Calculations on PbTiBa2O6 in P4/mmm, No. 123 with HSEsol yield a theoretical electronic band gap of 1.6 eV.

Calculations on spinel Ga2ZnO4 ([111] axis strained uniaxially by +3.6%) with HSE06@PBE yield a theoretical electronic band gap of 4.0 eV.

With HSE06@PBE, we obtain for Ca2SrF6 in I4/mmm, No. 139 ([100] axis strained uniaxially by +3%) a theoretical electronic band gap of 9.2 eV.

Calculations on In2B3N3P2 in Cm with DFT-PBE yield a theoretical electronic band gap of 0.6 eV.

Calculations on ordered Ge0.25Si0.75 in Pmn21, No. 31 with HSE06@PBE yield a theoretical electronic band gap of 1.1 eV.

Calculations on InSbSTe2 in R3m, No. 160 with PBE+D3(BJ) (remark: doubtful: the gap is so narrow that the bands may be crossed or inverted) yield a theoretical electronic band gap of 0.1 eV.

With HSE06@PBE, we obtain for AgAlSSe in Cc a theoretical electronic band gap of 2.5 eV.

Calculations on PbZnSSe in R3m (on the lattice of PbCdSSe) with PBEsol0 yield a theoretical electronic band gap of 2.6 eV.

With rSCAN, we obtain for Fe3Mn in P2/m, No. 10 a theoretical electronic band gap of 0.0 eV.

With PBE0, we obtain for Cu4NF in P-43m, No. 215 a theoretical electronic band gap of 1.9 eV.

With DFT-PBEsol, we obtain for PtMn2Fe in Pmmm, No. 47 (remark: not the ground state; doubtful) a theoretical electronic band gap of 0.0 eV.

Calculations on InAu2Zr2 in P4/mbm, No. 127 (fixed Zr2Ni2In cell) with DFT-PBEsol yield a theoretical electronic band gap of 0.0 eV.

With HSE06@PBE, we obtain for α-AlLiO2 (at p = 6 GPa) a theoretical electronic band gap of 8.4 eV.

With DFT-PBEsol, we obtain for K2Ca2AsBi in P4mm, No. 99 a theoretical electronic band gap of 1.1 eV.

With DFT-PBEsol, we obtain for Cs4LiAgV2O8 in Cm (+3% uniaxial strain along [100], other dimensions held) a theoretical electronic band gap of 3.0 eV.

Calculations on chalcopyrite CuGaSe2 in I-42d (+2.4% biaxial strain in the (001) plane) with PBE+D3 (remark: doubtful: the gap is so narrow that the bands may be crossed or inverted) yield a theoretical electronic band gap of 0.1 eV. As measured, unstrained CuGaSe2 (I-42d) has a band gap of 1.68 eV (bulk).

With AM05, we obtain for Zr2CN in C2/m, No. 12 (+3.6% biaxial strain parallel to (001), zero out-of-plane strain) a theoretical electronic band gap of 0.0 eV.

With DFT-PBE, we obtain for CuIr in R-3m, No. 166 (fixed CoCu cell) a theoretical electronic band gap of 0.0 eV.

With HSE06@PBE, we obtain for In2GaAlS6 in P-6m2 (at 1 GPa) a theoretical electronic band gap of 1.3 eV.

Calculations on w-AlN (-2.4% biaxial strain parallel to (10-10), zero out-of-plane strain) with HSEsol yield a theoretical electronic band gap of 5.7 eV. Measurements on unstrained AlN (wurtzite, P63mc) find a band gap of 6.2 eV (298 K).

With DFT (LDA), we obtain for ordered Ta0.25Nb0.75SSe in P3m1, No. 156 a theoretical electronic band gap of 0.0 eV.

Calculations on PtGa4 in Fmmm with revTPSS yield a theoretical electronic band gap of 0.0 eV.

Calculations on ZnSnO2 in P4mm, No. 99 with DFT (r2SCAN) yield a theoretical electronic band gap of 1.7 eV.

Calculations on CuNaH2S2 in Pccm, No. 49 (-1% equibiaxial strain in (010)) with HSE03 yield a theoretical electronic band gap of 2.8 eV.

Calculations on SnGeSiO6 in P2, No. 3 with HSE06@PBE yield a theoretical electronic band gap of 4.8 eV.

Calculations on stishovite (SiO2) with HSE06@PBE yield a theoretical electronic band gap of 7.2 eV. In experiments on it, the optical gap is 8.75 eV (single crystal, 290 K, optical absorption threshold).

With DFT (LDA), we obtain for monoclinic TaLaO4 ([010] axis strained uniaxially by +1%) a theoretical electronic band gap of 3.4 eV.

Calculations on epsilon-SnCu3 in Pmmn, No. 59 with DFT (r2SCAN) yield a theoretical electronic band gap of 0.0 eV. Experiment gives SnCu3 (Cmcm) a band gap of 0 eV (metallic, no gap).

Calculations on Ru2GeSi in P21 (-2.25% uniaxial strain along [010]) with GW (G0W0@PBE) (remark: doubtful: the gap is so narrow that the bands may be crossed or inverted) yield a theoretical electronic band gap of 0.1 eV. Experiment gives unstrained RuSi0.5Ge0.5 (alloy, P213) a band gap of 0.2 eV (electrical transport).

With DFT-PBE, we obtain for Ti3C2Si in P63/mmc, No. 194 (+1.6% equibiaxial strain in (0001)) a theoretical electronic band gap of 0.0 eV. Measurements on unstrained Ti3C2Si (P63/mmc) find a band gap of 0 eV (a metal, no gap).

Calculations on MoCr3N2 in Imm2, No. 44 (fixed Ti3MoN2 cell) with DFT-PBEsol (remark: doubtful) yield a theoretical electronic band gap of 0.0 eV.

Calculations on Nb4CN2 in I4/mmm with DFT (r2SCAN) yield a theoretical electronic band gap of 0.0 eV.